r2SCAN predicts that B₂HfTa [Amm2, orthorhombic] has a volume of 12 Å³/atom.
r2SCAN predicts that Ag₂BGaSe₄ [I-4, tetragonal] has a volume of 22 Å³/atom.
r2SCAN+rVV10 predicts that LiRhTe2 [P-3m1] has a volume of 21 Å³/atom.
r2SCAN gives cubic Heusler GaMnNi₂ a volume of 12 Å³/atom.
PBE0 gives AgF [Pm-3m] a volume of 14 Å³/atom. When AgF (Fm-3m) is measured, the volume is 14.89 Å³/atom (diffraction).
HSE06 predicts that Cu2Te [P-3m1] has a volume of 21 Å³/atom.
r2SCAN predicts that MnNiP [Pnma, orthorhombic] has a volume of 12 Å³/atom.
r2SCAN gives IrNiP [Pnma, orthorhombic] a volume of 13 Å³/atom.
r2SCAN gives HfNTi₃ [Pm, monoclinic] a volume of 16 Å³/atom.
r2SCAN gives Cu2MgGeSe4 [I-4] a volume of 23 Å³/atom.
r2SCAN+rVV10 predicts that AlPS₂Se₂ [P1, triclinic] (spin-unpolarized) has a volume of 27 Å³/atom.
rev-vdW-DF2 predicts that Ba₂N₂Zn [I4/mmm, tetragonal] has a volume of 22 Å³/atom. In experiments on it, the volume is 22.51 Å³/atom (diffraction).
r2SCAN+rVV10 predicts that LuAP (AlLuO₃) has a volume of 10 Å³/atom.
r2SCAN gives pyrite-type As₂Pd a volume of 18 Å³/atom. In experiments on it, the volume is 17.81 Å³/atom (diffraction).
r2SCAN+rVV10 predicts that Ge2Sb2Se5 [P-3m1] has a volume of 25 Å³/atom.
r2SCAN+rVV10 predicts that I₇Sc₃Te [P3m1, trigonal] has a volume of 36 Å³/atom.
r2SCAN gives Al₃MgNi [P4/mmm, tetragonal] a volume of 15 Å³/atom.
r2SCAN gives B2 NiSi [Pm-3m] a volume of 11 Å³/atom. In experiments on NiSi (Pnma), the volume is 12.15 Å³/atom (diffraction).
r2SCAN gives Ba₂InNa₂ [I4/mmm, tetragonal] a volume of 43 Å³/atom.
HSE06 predicts that Ca₂GaN₄P [Pmn2₁, orthorhombic] has a volume of 13 Å³/atom.
r2SCAN+U gives Cr₆O₁₁ [P-1, triclinic] a volume of 10 Å³/atom.
r2SCAN gives RbCuMnS2 [Cmme] a volume of 21 Å³/atom.
r2SCAN gives delafossite AgAlO2 [R-3m] a volume of 11 Å³/atom. In experiments on AgAlO2 (P63/mmc), the volume is 11.09 Å³/atom (diffraction).
r2SCAN predicts that AgInMnTe₃ [I-42d, tetragonal] has a volume of 33 Å³/atom.
r2SCAN predicts that MnSiY [P4/nmm, tetragonal] has a volume of 19 Å³/atom.
r2SCAN+rVV10 predicts that Ta2S9 [P-1] has a volume of 22 Å³/atom.
r2SCAN+rVV10 gives CuNiS2 [P3m1] a volume of 15 Å³/atom.
r2SCAN predicts that PRh₃Y [I4mm, tetragonal] has a volume of 16 Å³/atom.
r2SCAN gives beta-Gd₂Mo₃O₁₂ [P-42₁m, tetragonal] a volume of 17 Å³/atom. In experiments on Gd2Mo3O12 (C2/c), the volume is 13.74 Å³/atom (300 K, diffraction).
r2SCAN predicts that LaNi₂Si₂ [C2/c, monoclinic] has a volume of 17 Å³/atom.
r2SCAN gives GaMoZn₂ [P4/mmm, tetragonal] a volume of 14 Å³/atom.
r2SCAN predicts that MoZn₃ [Pm-3m, cubic] has a volume of 14 Å³/atom.